Simulation summary

[MEAM (force field)] Fe2 Mn1 (P3̄m1), biaxially strained by -3% in the (0001) plane: energy relative to the unstrained cell = 23.01 meV/atom, mean in-plane stress, positive in tension = -10.75 GPa
[DFT-r2SCAN] Al2 O6 Sn1 Sr1 (P4/mmm): formation energy = -2.5 eV per atom
[DFT-PBE] NaAgO (F-43m): lowest optical phonon at the zone centre (negative if imaginary) = 101.3 cm⁻¹
[PET-OMat-S (machine-learned potential)] PdNi3Ge2Si2 (Pm): shear modulus (Hill average) = 53.02 GPa, Young's modulus (Hill average) = 141.4 GPa, Poisson's ratio (Hill average) = 0.333, longitudinal speed of sound in a polycrystal = 5.374 km/s, transverse speed of sound in a polycrystal = 2.686 km/s, elastic Debye temperature = 375.2 K
[MACE-MPA-0 (machine-learned potential)] tetragonal NbRu: volume = 16 Å³ per atom; vs measured: volume = 15.88 Å³/atom (diffraction)
[DFT-PBE] gallium phosphide (GaP) (R3̄m), biaxially strained by -1.5% in the (0001) plane: volume = 21 Å³ per atom; vs measured: unstrained GaP (F-43m): volume = 20.24 Å³/atom (diffraction)
[PET-MAD-S 1.6 (machine-learned potential)] Ga1 In4 P3 Sb2 (R3m), under biaxial strain of +1.5% in the (0001) plane, other dimensions fixed: energy relative to the unstrained cell = 4.699 meV/atom, mean in-plane stress, positive in tension = 1.726 GPa
[DFT (LDA)] L10 PtZn (P4/mmm), biaxially strained by +1% in the (001) plane: calculated band gap = 0.0 eV
[DFT-PBE] Tm3Nd9Fe2Bi4 (Pm): volume = 30 Å³ per atom
[mBJ] Ge5 Si1 (Imm2), biaxially strained by -0.75% in the (001) plane: hole mass (harmonic mean over directions) = 0.145 m_e
[DFT (LDA)] hafnium diselenide (HfSe₂), 2D sheet, under an in-plane biaxial strain of -0.8% (remark: without LO-TO splitting): highest zone-center phonon = 232 cm⁻¹
[DFT-r2SCAN] Co1 Ir1 Mo2 (P3m1): mean Fermi velocity = 3.989 10⁵ m/s, spin polarisation near the Fermi level = -14.89 %, largest spin moment on one atom = 1.631 μB